First-principles data

formula	symmetry	case	theory	remark	result	experiment
Na<sub>5</sub>Co<sub>2</sub>S<sub>4</sub>Br	I4mm, no. 107	-	PBEsol+DMFT	-	largest long-lived d-shell local moment in the paramagnetic state 2.754 Bohr magnetons; largest instantaneous d-electron local moment 2.804 Bohr magnetons	-
Cu2S2Se2TiZn	Fmm2, #42	-	BEEF-vdW	-	S-wave velocity of the polycrystalline material 2.094 km/s; Debye temperature from elastic constants 253.0 K	-
NiGe (nickel monogermanide)	F-43m, no. 216	-	GGA-PBEsol	-	N(E) within ~0.2 eV of E<sub>F</sub> 0.525 states/eV per atom; average electron speed at the Fermi level 7.864 10⁵ m/s; energy difference ΔE with respect to the P213 phase 545.0 meV atom⁻¹	-
C15 NbCo<sub>2</sub>	-	-	GGA-PBEsol	doubtful: the average over energy may be far from the value at the Fermi level itself, and can even change the other way	N(E) within ~0.2 eV of E<sub>F</sub> 1.555 states/eV per atom	-
Sc<sub>2</sub>RuAlO<sub>6</sub>	R-3, no. 148	-	MACE-MPA-0 (machine-learned potential)	-	heat of formation -2.74 eV atom⁻¹	-
SrMg<sub>2</sub>Te<sub>3</sub>	P-3m1, no. 164	-	GGA-PBEsol	-	electron effective mass 0.27 m₀	-
Cs<sub>4</sub>Au<sub>2</sub>SbP	Amm2, no. 38	-	TM	-	cell volume per atom 36.7 Å3/atom	-
ErPdAs	F-43m	-	PBEsol+SOC	-	magnetic moment 0.87 μB/atom	-
Li2Au2SeS	C2/m	-	GGA-PBEsol	-	calculated band-gap energy 0.84 eV	-
VCu<sub>8</sub>	I4/mmm, no. 139	+1.5% uniaxial strain along [001]	GGA-PBEsol	not the ground state	strain averaged over the two transverse directions -0.633 %	-
CuK4RbAs2	#166	-	PET-MAD-S 1.6 (machine-learned potential)	-	heat of formation -0.47 eV atom⁻¹	-
Ca<sub>6</sub>AlSnO<sub>2</sub>	Fm-3m, no. 225	-1.5% biaxial strain in the (001) plane	GGA-PBEsol	-	cell volume per atom 21.5 Å3/atom	-
NbCo	P2/m, no. 10	-	MACE-MPA-0 (machine-learned potential)	-	heat of formation -0.08 eV atom⁻¹	-
PbSe (lead monoselenide)	I4/mmm, no. 139	-	rev-vdW-DF2	-	cell volume per atom 31.2 Å3/atom	PbSe (Fm-3m): volume 28.67 Å³/atom (298 K, diffraction)
La5Ni2Sn4	Pbam	-	GGA-PBE	-	heat of formation -0.66 eV atom⁻¹	-
Al<sub>3</sub>BNP<sub>3</sub>	Cm, no. 8	+2% biaxial strain in the (010) plane	r²SCAN	-	distance from B to its farthest first-shell neighbor 1.641 Å; (010) out-of-plane strain -1.004 %	-
BaSr<sub>2</sub>MgTe<sub>4</sub>	P-1, no. 2	-	SevenNet-l3i5 (machine-learned potential)	-	S-wave velocity of the polycrystalline material 1.741 km/s; Debye temperature from elastic constants 174.4 K	-
NbTe<sub>4</sub> (niobium tetratelluride)	P4/mcc, no. 124	-	AM05	-	calculated band-gap energy 0.00 eV	band gap 0 eV (metallic, no gap)
rock-salt lead monotelluride	Fm-3m, no. 225	-	r²SCAN	-	Debye temperature from elastic constants 183.6 K	Debye temperature 130 K (calorimetric)
SrAuNiBiSb	P4/nmm, no. 129	-	GGA-PBEsol	-	calculated band-gap energy 0.00 eV	-
MnRh<sub>2</sub>Cu<sub>6</sub>	C2/m, no. 12	-	PBEsol+DMFT	-	calculated band-gap energy 0.00 eV	-
Cs<sub>4</sub>RbKBi<sub>2</sub>	P-62m, no. 189	-	r²SCAN	-	cell volume per atom 54.9 Å3/atom	-
Nb<sub>2</sub>Ru<sub>3</sub>Sn<sub>2</sub>	R3m, no. 160	-	GGA-PBEsol	-	heat of formation -0.32 eV atom⁻¹	-
Y3Ru2Zn4	C2/m	-	PET-OMat-S (machine-learned potential)	-	min. optical phonon freq. at Γ (imag. as negative) 27.46 cm-1	-
SrAuAl<sub>2</sub>Ge	I4mm, no. 107	-	r²SCAN	-	heat of formation -0.64 eV atom⁻¹	-
LaPbBi<sub>2</sub>	P4/mmm, no. 123	-	r²SCAN	-	elastic stiffness constant C<sub>44</sub> 29.56 GPa; Voigt-Reuss-Hill Poisson ratio ν<sub>VRH</sub> 0.379; polycrystalline longitudinal sound velocity 2.641 km/s; S-wave velocity of the polycrystalline material 1.165 km/s; Debye temperature from elastic constants 124.3 K	-
NaGeBi	P6<sub>3</sub>mc, no. 186	-	GAM	-	cell volume per atom 33.4 Å3/atom	-
VSn<sub>2</sub>S<sub>4</sub>Se<sub>2</sub>	C2/m, no. 12	-	HSE	doubtful: it includes the strain energy of another functional's geometry	heat of formation -0.50 eV atom⁻¹	-
HgRhF<sub>6</sub>	R-3, no. 148	-	r²SCAN	-	magnetic moment 0.12 μB/atom	-
NiAgGa4	P4/mmm	-	PBEsol+DMFT	-	largest long-lived d-shell local moment in the paramagnetic state 0.034 Bohr magnetons; largest instantaneous d-electron local moment 0.970 Bohr magnetons; QP mass enhancement 1.048	-
Zr<sub>2</sub>FeSi<sub>2</sub>	C2/m, no. 12	-1% uniaxial strain along [001]	PET-OMat-S (machine-learned potential)	-	cell volume per atom 16.0 Å3/atom	-
Ga4NSb3	P3m1	-	GGA-PBEsol	-	cell volume per atom 24.0 Å3/atom	-